Simulation summary

Q: What does r2SCAN meta-GGA give for the (311) face of Ti₁₆Ru₁₅Sb (Fm-3m)?
A: The surface energy per unit area is 2.72 J/m2.

Q: What does r2SCAN meta-GGA give for BaSi2O5 (P21/c)?
A: The volume per atom is 14.6 Å³ per atom.
As measured, BaSi2O5 (Pnma) has a volume of 15.05 Å³/atom (diffraction).